Simulation summary

At the DFT-r2SCAN level, LiMgNb3O9 [P3c1] shows a ρ of 4.65 g/cm³ and a cohesive energy of 6.31 eV atom⁻¹.

According to DFT-r2SCAN, Th2BeAlSi2 [Imm2] has a phonon-limited resistivity at 300 K along the most conductive direction (r2SCAN) of 17.09 micro-ohm cm, a ρ_max/ρ_min over crystal directions in r2SCAN of 1.59, a Ziman resistivity ρe-ph at T = 77 K (r²SCAN) of 2.61 micro-ohm cm, a phonon-limited TCR at 300 K of 0.39 % per K, a Drude momentum relaxation time at T = 300 K calculated with r²SCAN of 16.0 fs and a plasma energy ħω_p (r2SCAN) of 3.91 eV.

According to r2SCAN+rVV10, nickel ditelluride [C2/c] (remark: without LO-TO splitting) has a highest-frequency Γ mode without LO–TO splitting of 264 1/cm.

According to DFT-r2SCAN, Re2Ga [P6_3/mmc] has a ΔHf of -0.09 eV atom⁻¹.

At the harmonic phonons (r2SCAN+U, with PBEsol+U's Born charges) level, Li5Mn2O2F5 [I4/mmm] shows a lowest ω_opt(Γ) (r2SCAN+U, < 0 if imaginary) of 85 1/cm, an ω_max(Γ) (r2SCAN+U, no LO-TO splitting) of 650 1/cm, a r2SCAN+U frequency of the lowest cell-doubling zone-boundary phonon (imaginary modes listed as negative) of 41 1/cm, a lowest phonon frequency ω_min in r2SCAN+U (negative if imaginary, otherwise set to 0) of 0 1/cm, a phonon ω_max (r2SCAN+U) of 700 1/cm and a ⟨ωph⟩ (r2SCAN+U) of 289 1/cm.

At the r2SCAN+rVV10 level, LiYTe2 [R-3m] shows a V/N of 28.5 Å3/atom.

At the DFT-HSE06 level, K2CuAs [Cmcm] shows a calculated electronic band gap of 1.88 eV.

According to r2SCAN+rVV10, C4H3ON [P-1] has a ρ of 1.72 g/cm³, an energy relative to competing phases of 185 meV per atom and a cohesive energy of 5.32 eV atom⁻¹.

Experimentally, CdAl2S4 (I-4) has a volume of 22.82 Å³/atom (diffraction). According to DFT-r2SCAN, defect chalcopyrite CdAl2S4 [I-4] has a V/N of 22.8 Å3/atom.

At the DFT-r2SCAN level, fluorite-type terbium dihydride (remark: 4f moments left out) shows a magnetic moment of 0.00 Bohr magnetons per atom.

According to DFT-r2SCAN, Mg2Rh4TlSn [R-3m] has a ΔHf of -0.51 eV atom⁻¹.

As measured, Cs2Pd3S4 (C2/m) has a density of 5.07 g/cm³ (X-ray). According to DFT-r2SCAN, Cs2Pd3S4 [Fmmm] has a ρ of 4.87 g/cm³, an energy relative to competing phases of -97 meV per atom and a cohesive energy of 3.73 eV atom⁻¹.

According to r2SCAN+rVV10, Sr3Si2As4 [C2/c] has a ρ of 4.27 g/cm³, an energy relative to competing phases of -55 meV per atom and a cohesive energy of 4.09 eV atom⁻¹.

At the DFT-r2SCAN level, SrNi2Ga5 [Immm] shows a highest zone-centre vibrational wavenumber excluding the longitudinal-optical (LO) shift of 316 1/cm, a minimum optical vibrational frequency of 49 1/cm and a frequency ω for in-phase motion of strontium and its periodic copies of 114 1/cm.

Experiment gives InGaS3 (P61) a band gap of 2.73 eV (imaging spectroscopic ellipsometry). At the G0W0 with spin-orbit coupling level, InGaS3 [R3m] shows a calculated electronic band gap of 2.27 eV.

According to DFT-HSE06, Pt2TeBr2 [I-4m2] has a calculated electronic band gap of 2.07 eV.